Task: estimate the r²SCAN result for AuCu2SbS4 (I-42m) (-1% uniaxial strain along [001]).
Answer: unit-cell parameter a 5.549 angstrom, cell length c 10.71 angstrom, crystallographic density Dx 5.782 g/cc, average nearest-neighbor distance 2.337 angstrom, shortest Au nearest-neighbour distance 2.494 angstrom and longest Au–neighbour distance in the first coordination sphere 2.494 angstrom

In the lab, NO2 (P21/c) shows a = 5.917, b = 4.758 Å (diffraction, on the paper's own axes).
Task: estimate the r2SCAN+D3(BJ) result for monoclinic NO2 (P21/c) (remark: doubtful).
Answer: unit-cell parameter a 5.901 angstrom, b 4.655 angstrom, average nearest-neighbor distance 1.185 angstrom, shortest N nearest-neighbour distance 1.184 angstrom and longest N–neighbour distance in the first coordination sphere 1.186 angstrom

Task: estimate the r²SCAN result for Al2BAs3 (P3m1) (uniaxial [0001] strain of +1%).
Answer: unit-cell parameter a 3.806 angstrom, cell length c 9.575 angstrom, crystallographic density Dx 4.004 g/cc, average nearest-neighbor distance 2.274 angstrom, shortest B nearest-neighbour distance 2.088 angstrom and longest B–neighbour distance in the first coordination sphere 2.296 angstrom

Task: estimate the r²SCAN result for Sn2SiGeO8 (I-4m2).
Answer: unit-cell parameter a 6.518 angstrom, cell length c 6.210 angstrom, crystallographic density Dx 5.869 g/cc and average nearest-neighbor distance 1.751 angstrom

Q: What does PBEsol give for AlCo2Sc2 (Immm)?
A: The unit-cell parameter a is 3.926 angstrom, the b is 5.185 angstrom, the cell length c is 7.543 angstrom, the crystallographic density Dx is 5.078 g/cc and the average nearest-neighbor distance is 2.468 angstrom.

In experiments on PbCsBr3 (Pnma), a = 5.874 Å (perovskite, on the paper's own axes) and the density is 4.86 g/cm³ (orthorhombic).
Task: estimate the HSE06 result for orthorhombic PbCsBr3.
Answer: unit-cell parameter a 10.00 angstrom, b 4.635 angstrom, cell length c 17.08 angstrom, crystallographic density Dx 4.864 g/cc and average nearest-neighbor distance 3.126 angstrom

Task: estimate the r²SCAN result for BaHAt (P4/nmm).
Answer: unit-cell parameter a 4.791 angstrom, cell length c 8.102 angstrom, crystallographic density Dx 6.219 g/cc, average nearest-neighbor distance 3.035 angstrom and average distance between At and its 14 nearest neighbours 3.893 angstrom

Q: What does r²SCAN give for Zn2MgO3 (I-4m2) (at 2 GPa)?
A: The unit-cell parameter a is 3.223 angstrom, the cell length c is 13.49 angstrom, the crystallographic density Dx is 4.814 g/cc, the average nearest-neighbor distance is 1.961 angstrom, the shortest Zn nearest-neighbour distance is 1.970 angstrom and the longest Zn–neighbour distance in the first coordination sphere is 1.973 angstrom.